When SrH4O2BrCl (Cm, #8) is calculated with vdW-DF-C09, the volume is 16.6 Å³ per atom.

We ran HSE06 hybrid DFT on M-YTaO4 (C2/c) and found that its lattice constant a is 6.966 Å, its lattice constant b is 10.96 Å, its lattice constant c is 5.049 Å, its density is 7.563 g/cm³, its mean distance to the nearest neighbour is 1.957 Å and its β of the conventional cell is 130.5 °. In the lab, it shows b = 10.922 Å (powder X-ray diffraction, on the paper's own axes). In the lab, YTaO4 (phase not stated) shows a density of 7.5 g/cm³ (Nb-activated phosphor).

When CaIrSn (P4/nmm) (at 3 GPa) is calculated with r2SCAN+SOC, the computed band gap is 0.00 eV.

We ran r2SCAN meta-GGA on CsRbGa2S4 (C2) and found that its volume is 30.4 Å³ per atom.

We ran r2SCAN meta-GGA on ordered Ga0.5Al0.5S (P-6m2, #187) (remark: doubtful: it includes the strain energy of another functional's geometry) and found that its formation energy is -0.92 eV per atom.

We ran DFT (PBEsol) on zinc silicide (Zn2Si) (Fm-3m, #225) and found that its formation energy is 0.11 eV per atom.

We ran r2SCAN meta-GGA on TiMoWAl (P4mm) and found that its resistivity from phonons at 300 K (in the basal plane) is 20.15 μΩ cm, its resistivity from phonons at 300 K (along c) is 59.26 μΩ cm, its electron-phonon coupling constant λ is 0.208 and its electrons' mean free path at 300 K is 7.641 nm.

We ran r2SCAN meta-GGA on magnesium zinc mercury sulfide (Mg3Zn2HgS6) (P3m1, #156) and found that its mean electron effective mass is 0.25 electron masses.

When vanadium iron scandium nitride (VFe2ScN) (P4/mmm, #123) is calculated with HSE06 hybrid DFT, the computed band gap is 0.00 eV.

When ordered Hg0.5Cd0.5S0.5Te0.5 (R3m, #160) is calculated with r2SCAN meta-GGA, the volume is 30.5 Å³ per atom.

We ran rMS-RPBEl on BaMg2PtAu (I4mm) and found that its formation energy is -0.66 eV per atom.

We ran HSE06 hybrid DFT on magnesium vanadium oxide (Mg3VO4) (P2/c, #13) (ε_biax = -1.2% in the (100) plane) and found that its net magnetic moment is 0.00 μB per atom.

When Y2SiSe (P4/mmm, #123) is calculated with DFT (PBEsol), the elastic Debye temperature is 350.6 K.

We ran DFT-LDA on SnPbGe2Te6 (P312, #149) (ε_biax = +1% in the (0001) plane) and found that its volume is 30.7 Å³ per atom.

When BI3 (P6_3/m, #176) (P = 8 GPa) is calculated with rVV10, the computed band gap is 1.64 eV.

We ran r2SCAN meta-GGA on Ti2In intermetallic (P6_3/mmc, #194) and found that its resistivity at 300 K is 78.5 μΩ cm.